First-principles data

Pd3P2S8 [P-3m1], structure relaxed with r2SCAN+rVV10 by DD-r²SCANH with spin-orbit coupling → theoretical band gap 2.73 eV; vs expt.: optical gap 2.2 eV (approximate value)
rock-salt CaSe [Fm-3m] by r²SCAN+D4 → E_f -2.32 eV per atom; vs expt.: formation enthalpy -368.2 kJ/mol (single crystal, 298 K)
frankdicksonite (BaF2), at the r2SCAN geometry by r²SCAN with independent particles and HSE06's gap, at 589 nm → refraction index 1.51, birefringence Δn 0.000; vs expt.: refractive index 1.5 (rounded value)
Nb3Se5Cl7 [P2_1/m] by B3LYP (remark: it relaxed far from the starting structure) → cell volume per atom 59.7 Å³ per atom; vs expt.: volume 24.81 Å³/atom (diffraction)
Ba2YInTe5 [Cmc2_1] by RPBE → cell volume per atom 39.4 Å³ per atom; vs expt.: volume 35.49 Å³/atom (153 K, diffraction)
crocoite (PbCrO4) by PBE → shear modulus (isotropic average) 15.1 GPa, isotropic Young's modulus 38.7 GPa, Poisson coefficient ν in the isotropic approximation 0.277, C11 80.4 GPa, C12 4.9 GPa, C13 21.5 GPa
chalcopyrite ZnSnP2 [I-42d] by PET-MAD, harmonic, on a structure that the potential relaxed and DFT didn't (remark: without LO-TO splitting) → highest phonon wavenumber at q = 0 (without LO–TO splitting) 340 cm⁻¹
K3B6O10Cl [R3m] by PBE → E_f -2.37 eV per atom
1T-ZrSe2 [P-3m1], on the r2SCAN+rVV10 structure by evGW0 → theoretical Eg (direct) 2.14 eV; vs expt.: smallest direct gap 1.61 eV
Na2Ti3O7 [P2_1/m] by vdW-DF2 → lattice constant a 8.724 Å, length of lattice vector b 3.839 Å, cell parameter along the c axis 9.382 Å, lattice parameter β 101.87 degrees
CaZn2P2 [P-3m1] by rev-vdW-DF2 → E_f -0.74 eV per atom
spinel CdIn2O4 [Fd-3m] by revPBE → lattice constant a 9.383 Å; vs expt.: a = 9.115 Å (spinel)
Zn2Te3O8 [C2/c] by HSE06 → lattice constant a 12.837 Å, length of lattice vector b 5.214 Å, cell parameter along the c axis 11.957 Å, lattice parameter β 99.90 degrees; vs expt.: a = 12.681, b = 5.2, c = 11.786 Å (single crystal, single-crystal X-ray diffraction, on the paper's own axes)
La3LuSe6 [Pnnm] by optB88-vdW → E_f -2.08 eV per atom
zircon-type GdVO4 by PBE+D3 → cell volume per atom 13.8 Å³ per atom; vs expt.: volume 13.63 Å³/atom (diffraction)
wolframite-type MgWO4 [P2/c] by MS2 → K0 150 GPa; vs expt.: bulk modulus 144 GPa (single crystal, high-pressure single-crystal diffraction of Macavei and Schulz)